delta-WN, +4.5% strain along the [0001] axis, no transverse cell relaxation by LDA => computed band gap 0.0 eV
orthorhombic Sr2Fe4GeP3 (No. 38), strained +0.75% in shear between [100] and [010] by r2SCAN => mean distance to the nearest neighbour 2.387 Å, shortest distance from Ge to its first shell of neighbours 2.308 Å, longest distance from Ge to its first shell of neighbours 2.314 Å
rhombohedral YOI (No. 166), +2.4% biaxial strain parallel to (0001), zero out-of-plane strain by rev-vdW-DF2 => hole mass (harmonic mean over directions) 0.806 m_e, energy relative to the unstrained cell 10.98 meV/atom, mean in-plane stress, positive in tension 3.031 GPa
MnFeCo2Ni4 (Pmm2), -1.5% biaxial strain in the (001) plane by MACE-MPA-0 (machine-learned potential) => volume 11 Å³/atom
trigonal Cd5MgSe4Te2 (No. 156), +1.6% strain along the [11-20] axis, no transverse cell relaxation by PBEsol => energy relative to the unstrained cell 1.290 meV/atom, uniaxial stress, positive in tension 1.048 GPa
MgCd2ZnTe4 (R3m), -1.5% biaxial strain in the (0001) plane by HSE06 => computed smallest direct gap 1.752 eV
Ni2HgGa (P42/mmc), on the lattice of Ir2HgGa by r2SCAN => density of states within about 0.4 eV of the Fermi level 0.653 states/eV per atom
Au6Zn (R-3), at 5 GPa by r2SCAN => volume 17 Å³/atom
orthorhombic CS2 (No. 60) by r2SCAN+D3(BJ) => computed smallest direct gap 3.174 eV
rhombohedral ZnGeH6 (No. 148) by rMS-RPBEl => density of states within about 0.2 eV of the Fermi level 0.117 states/eV per atom
rhombohedral RuInF6 (No. 166) by PBEsol (remark: not the ground state) => shear modulus (Hill average) 5.38 GPa, Young's modulus (Hill average) 14.27 GPa, elastic constant C11 22.33 GPa, elastic constant C12 14.65 GPa, elastic constant C13 5.29 GPa, elastic constant C33 28.74 GPa
tetragonal CoCuAl3 (No. 107) by r2SCAN (remark: doubtful: a missing or small moment may come from starting with too little spin, or none) => density of states within about 0.2 eV of the Fermi level 0.396 states/eV per atom
monoclinic RuAsS (No. 4) by PET-OMat-S (machine-learned potential) => shear modulus (Hill average) 101.4 GPa, Young's modulus (Hill average) 246.5 GPa, Poisson's ratio (Hill average) 0.215, longitudinal speed of sound in a polycrystal 6.344 km/s, transverse speed of sound in a polycrystal 3.821 km/s, elastic Debye temperature 493.4 K
tetragonal TeOCl4 (No. 87) by vdW-DF3-opt1 => shear modulus (Hill average) 14.72 GPa, Young's modulus (Hill average) 37.06 GPa, Poisson's ratio (Hill average) 0.259
monoclinic C4HN5 (No. 14), at a pressure of 2 GPa by r2SCAN+D3(BJ) => longest distance from C to its first shell of neighbours 1.411 Å, change in volume -9.754 %
trigonal Ga3BN2P2 (No. 156) by r2SCAN => volume 14 Å³/atom
tetragonal Zr3Ni4Sb2As2 (No. 121) by PBEsol+DMFT => largest lasting moment of a d shell in the paramagnet 0.022 μB, largest instantaneous moment of a d shell 0.988 μB
trigonal PbSi9C2 (No. 156) by rev-vdW-DF2 => density of states within about 0.4 eV of the Fermi level 0.189 states/eV per atom
monoclinic Sr2Cu2Cr2TeS5 (No. 6), at the lattice parameters of Ba2Cu2Cr2TeS5 by LDA (remark: doubtful: the gap is so narrow that the bands may be crossed or inverted) => computed band gap 0.0 eV
orthorhombic Nb6MoCo (No. 47) by MACE-MPA-0 (machine-learned potential) => bulk modulus 211 GPa
rhombohedral BiAlCl6 (No. 148) by BEEF-vdW => volume 26 Å³/atom; vs lab value: BiAlCl6 (P21/c): volume = 29.79 Å³/atom (diffraction)
wurtzite-derived Zn2PN3, (001)-plane biaxial strain: +2% by HSE06 => volume 11 Å³/atom
monoclinic RbLi3S2 (No. 12) by SCAN => computed smallest direct gap 3.738 eV
TiNbMo2O6 (R3), at 5 GPa by PBEsol (remark: doubtful) => volume 10 Å³/atom
Ti3Nb2Ru3 (Cmmm), +3% shear strain between [010] and [100] by PET-MAD-S 1.6 (machine-learned potential) => energy relative to the unstrained cell 2.831 meV/atom, shear stress 1.911 GPa
tetragonal Pb5S2SeTe2 (No. 107) by PBEsol => formation energy -0.4 eV/atom
1T-NbTe2 (No. 164) by r2SCAN+rVV10 => volume 27 Å³/atom; vs lab value: NbTe2 (C2/m): volume = 26.20 Å³/atom (diffraction)
rhombohedral Be2BO3H (No. 167), +3% biaxial strain parallel to (0001), zero out-of-plane strain by r2SCAN+rVV10 => mean electron effective mass 1.41 m_e
hexagonal BaAl2Fe2O7 (No. 176), at a pressure of 4.5 GPa by HSE06 => lattice constant a 5.023 Å, lattice constant c 13.40 Å, density 4.709 g/cm³, mean distance to the nearest neighbour 1.874 Å, mean distance from the Fe site to its 6 nearest neighbours 2.015 Å
Mg4AgAl3 (P4/mmm) by r2SCAN+SOC => density of states within about 0.2 eV of the Fermi level 0.334 states/eV per atom
rhombohedral In3B4N4P3 (No. 160) by MS-B86bl => density of states within about 0.4 eV of the Fermi level 0.123 states/eV per atom
tetragonal Mg2CuAlS4 (No. 121) by PBEsol => static dielectric constant 8